Calculated properties

Calculations on Sr₂ScO₃Cl (P4/nmm, #129) with r2SCAN meta-GGA yield a K/G of 1.67, a longitudinal speed of sound of 5.78 km/s, a vt of 3.34 km/s, a mean sound velocity vm of 3.70 km/s, a Debye temperature of 431 K and an amorphous limit of the lattice thermal conductivity of 1.1 W/m·K. Calculations on Rb3BiU3Se8 (R-3m) with r2SCAN+rVV10 yield an average volume per atom of 33.3 A^3/atom. With HSE06 hybrid DFT, we obtain for vanadium sesquioxide (V₂O₃) (P1, #1) a calculated band gap of 2.92 eV. When V2O3 (C2/c) is measured, the band gap is 0.6 eV (at an unstated temperature). With r2SCAN meta-GGA, we obtain for MoPd₄Pt₅ (P4/mmm, #123) a Mo 4d contribution to N(EF) in states per eV per Mo atom of 1.07, a Pd 4d contribution to N(EF) in states per eV per Pd atom of 1.33 and a Pt 5d contribution to N(EF) in states per eV per Pt atom of 1.25. Calculations on BaYBSe₄ (P2₁/m, #11) with r2SCAN+rVV10 yield a density of 5.26 g/cm3. Calculations on KRuHCl₆ (P-1, #2) with r2SCAN+rVV10 yield a VB1–VB2 splitting in the spin channel of the VBM of 0.39 eV. With r2SCAN meta-GGA, we obtain for AcNiZn (P-6m2, #187) a wavelength of the reflectance dip of 530 nm and a reflectance at the dip of 62 %. With r2SCAN+rVV10, we obtain for Sn5Se4S (I4/mmm) an average volume per atom of 26.3 A^3/atom.